Calculated properties

Within MACE-MPA-0 (machine-learned potential), Cd2Hg3Se2Te3 [Cm] is found to have a G$_{VRH}$ of 13.51 GPa, an aggregate Young's modulus Y (VRH) of 35.99 GPa, an isotropic Poisson ratio (VRH) of 0.332, a polycrystalline P-wave velocity of 2.850 km/s, a transverse sound velocity v$_t$ of the polycrystalline aggregate of 1.429 km/s and a θ$_D$ from the mean sound velocity of 146.8 K. Within r2SCAN, a neutral vanadium monovacancy in TiVC$_2$ [R$\bar{3}$m, No. 166] (28-site supercell) is found to have a density of electronic states g(E) within roughly 0.4 eV on either side of the Fermi level of 0.307 states/eV per atom. Within LDA, a thin (110)-oriented layer of Fe$_3$Ni$_2$ (~8 Å thick ({321} of the parent cubic lattice)) is found to have a magnetic moment of 1.8 μB per atom. Measurements on SbI3 (R-3) find a band gap of 2.2 eV. Within GW (G0W0 from PBEsol), rhombohedral SbI3 [R-3] is found to have a calculated electronic band gap of 2.7 eV. The (110) surface of ordered Hf$_{0.5}$Zr$_{0.5}$C [P4/mmm, No. 123] (11.6 Å thick) was studied in PBEsol, where its density of electronic states g(E) within roughly 0.2 eV on either side of the Fermi level equals 0.174 states/eV per atom. Within MACE-MPA-0 (machine-learned potential), the (11$\bar{2}$0) surface of CuPt-ordered Ga$_{0.5}$Al$_{0.5}$As (16.0 Å thick) is found to have a surface energy γ of 0.6 J/m2. A thin (001)-oriented layer of GeO$_2$ (thickness ~7 Å, Si replacing the outermost Ge atoms) was studied in SCAN, where its E$_{vac}$ − E$_{VBM}$ equals 8.0 eV. Experimentally, NiPS3 (C2/m) has an ordered moment of 1.05 μB (monoclinic layered honeycomb, for Ni, quoted from earlier experiment). Within r²SCAN+rVV10, NiPS$_3$ [C2/m, No. 12] is found to have a largest local magnetic moment (spin contribution) of 1.411 μ_B.